{"compound": "MgS", "space_group": "F-43m", "method": "r2SCAN+rVV10", "enthalpy of formation [eV/atom]": -1.6, "measured": "MgS (Fm-3m): formation enthalpy -351.6 kJ/mol, or -1.822 eV/atom (298 K)"}
{"compound": "orthorhombic Ti3Sn7O20", "space_group": "Cmmm, no. 65", "method": "DFT-r2SCAN", "enthalpy of formation [eV/atom]": -2.3}
{"compound": "monoclinic Ge5Te6", "space_group": "C2/m, no. 12", "method": "r2SCAN+rVV10", "enthalpy of formation [eV/atom]": 0.0}
{"compound": "tetragonal La8Pt17Sb14", "space_group": "I4cm, no. 108", "method": "DFT-r2SCAN", "enthalpy of formation [eV/atom]": -1.0}
{"compound": "tetragonal BaAu3Ge", "space_group": "I4mm, no. 107", "method": "DFT-r2SCAN", "enthalpy of formation [eV/atom]": -0.6}
{"compound": "hexagonal NiSn3", "space_group": "P63/m, no. 176", "method": "r2SCAN+rVV10", "enthalpy of formation [eV/atom]": 0.0}
{"compound": "Fe3Se4", "space_group": "C2/m", "method": "DFT-r2SCAN", "enthalpy of formation [eV/atom]": -0.3, "measured": "formation enthalpy -235 kJ/mol (give or take 0.044, at 298 K)"}
{"compound": "tetragonal PmZn2Al2", "space_group": "I4/mmm, no. 139", "method": "DFT-r2SCAN", "enthalpy of formation [eV/atom]": -0.5}
{"compound": "orthorhombic BaPd2Bi", "space_group": "Pnma, no. 62", "method": "DFT-r2SCAN", "enthalpy of formation [eV/atom]": -0.7}
{"compound": "pyrochlore terbium titanate", "method": "DFT-r2SCAN", "enthalpy of formation [eV/atom]": -3.7}
{"compound": "monoclinic hexavanadium tridecaoxide", "space_group": "C2, no. 5", "method": "DFT-HSE06", "enthalpy of formation [eV/atom]": -2.5, "measured": "V6O13 (C2/m): formation enthalpy -1062 kcal/mol (298 K)"}
{"compound": "hexagonal Ti6ZnGa", "space_group": "P-6m2, no. 187", "method": "DFT-r2SCAN", "enthalpy of formation [eV/atom]": -0.2}
{"compound": "triclinic In8As8OS31", "space_group": "P1, no. 1", "method": "HSEsol", "enthalpy of formation [eV/atom]": -0.3}
{"compound": "K2SnTe3", "space_group": "Cmce", "method": "r2SCAN+rVV10", "enthalpy of formation [eV/atom]": -0.8}
{"compound": "triclinic YBi17Sc6O36", "space_group": "P1, no. 1", "method": "r2SCANh", "enthalpy of formation [eV/atom]": -1.9}
{"compound": "orthorhombic CsNa5Hg3", "space_group": "Cmcm, no. 63", "method": "DFT-r2SCAN", "enthalpy of formation [eV/atom]": -0.2}
{"compound": "tetragonal AgZn2GaSe4", "space_group": "I-42m, no. 121", "method": "r2SCAN+rVV10", "enthalpy of formation [eV/atom]": -0.7}
{"compound": "CrVO4-type indium vanadate", "method": "PBE0", "enthalpy of formation [eV/atom]": -2.2}
{"compound": "monoclinic Pb7Sn8NbTe16", "space_group": "Cm, no. 8", "method": "r2SCANh", "enthalpy of formation [eV/atom]": -0.3}
{"compound": "Nb4AlC3 MAX phase", "method": "r2SCAN+rVV10", "enthalpy of formation [eV/atom]": -0.7}
{"compound": "LaZr15O32", "space_group": "P1", "method": "PBE0", "enthalpy of formation [eV/atom]": -3.5}
{"compound": "tetragonal MgZr2Cu", "space_group": "P4/mmm, no. 123", "method": "revTPSS", "enthalpy of formation [eV/atom]": 0.0}
{"compound": "osarsite (OsAsS)", "space_group": "P21/c", "method": "r2SCAN+rVV10", "enthalpy of formation [eV/atom]": -0.5}
{"compound": "Zn16RhSi15O48", "space_group": "P1", "method": "DFT-r2SCAN", "enthalpy of formation [eV/atom]": -2.3}